{"formula": "FePS3", "sg": "C2/m", "case": "sheet, 2 layers", "observed": "FePS3 (monoclinic layered, C2/m): work function = 5.35 eV ((001) face, ARPES secondary electron cutoff)", "xc": "LDA", "work function [eV]": 5.32}
{"formula": "orthorhombic HfTiN (hafnium titanium nitride)", "sg": "No. 65", "case": "(100) surface, 7.0 Å film", "xc": "revPBE", "work function [eV]": 2.86}
{"formula": "monoclinic Hf₂SSe₂Te", "sg": "No. 6", "case": "free-standing 2D crystal, 2 layers", "xc": "PBE+rVV10L", "remark": "doubtful", "work function [eV]": 4.92}
{"formula": "tetragonal Mg-Hg compound MgHg₂(100)", "sg": "No. 139", "case": "3.9 Å film", "xc": "PBEsol", "work function [eV]": 3.91}
{"formula": "tetragonal Co-Ga-Al compound Co₂GaAl(110)", "sg": "No. 123", "case": "6.0 Å film", "xc": "PBEsol", "work function [eV]": 4.91}
{"formula": "NiAl", "sg": "R-3m", "case": "(10-10) surface, 4.7 Å film", "observed": "NiAl (Pm-3m): work function = 4.8 eV (single crystal, (110) face)", "xc": "PBEsol", "work function [eV]": 4.41}
{"formula": "trigonal TaMoN₂ (tantalum molybdenum nitride)", "sg": "No. 164", "case": "(101̄0) surface, 4.9 Å film", "xc": "LDA", "work function [eV]": 4.93}
{"formula": "trigonal WSiC₂(112̄0)", "sg": "No. 156", "case": "9.3 Å film", "xc": "LDA", "work function [eV]": 4.75}
{"formula": "monoclinic Pt-Ni-Al compound PtNiAl₂(100)", "sg": "No. 4", "case": "4.7 Å film", "xc": "r²SCAN+rVV10", "work function [eV]": 4.72}
{"formula": "trigonal Cu-Al compound Cu₂Al₃(101̄0)", "sg": "No. 164", "case": "7.2 Å film", "xc": "PBE+D3(BJ)", "work function [eV]": 4.41}
{"formula": "AuAg", "sg": "R-3m", "case": "(10-11) surface, 10.1 Å film", "xc": "PBE", "work function [eV]": 4.77}
{"formula": "delafossite CuRhO2", "sg": "R-3m", "case": "(11-20) surface, 4.6 Å film", "xc": "r2SCAN", "work function [eV]": 4.71}